Simulation summary

[r2SCAN+D4] Na6OSe2 (P-3m1), on the lattice of Na6OTe2: theoretical band gap = 1.7 eV
[PBEsol] hexagonal AlSb (No. 194), biaxially strained by +2% in the (0001) plane: volume = 23 Å³ per atom [expt.: unstrained AlSb (F-43m): volume 28.86 Å³/atom (diffraction)]
[PET-MAD-S 1.6 (machine-learned potential)] ScNb4Cu (P4/mmm): energy of formation = 0.1 eV per atom
[SCAN] CaAgSI (R-3m): hole mass (harmonic mean over directions) = 1.275 m_e
[mBJ] NaKPdC2 (P3m1) (remark: doubtful): hole mass (harmonic mean over directions) = 0.854 m_e
[AK13] trigonal CdS (No. 152) (remark: doubtful: the cell's symmetry or starting geometry may have kept it from a lower structure): theoretical band gap = 2.0 eV [expt.: CdS (wurtzite, P63mc): band gap 2.41 eV (direct)]
[r2SCAN] tetragonal Ca4Zn (No. 87): lowest optical phonon at the zone centre (negative if imaginary) = 82.45 cm⁻¹
[LDA] rhombohedral AsSe (No. 166): density of states within about 0.4 eV of the Fermi level = 0.558 states/eV per atom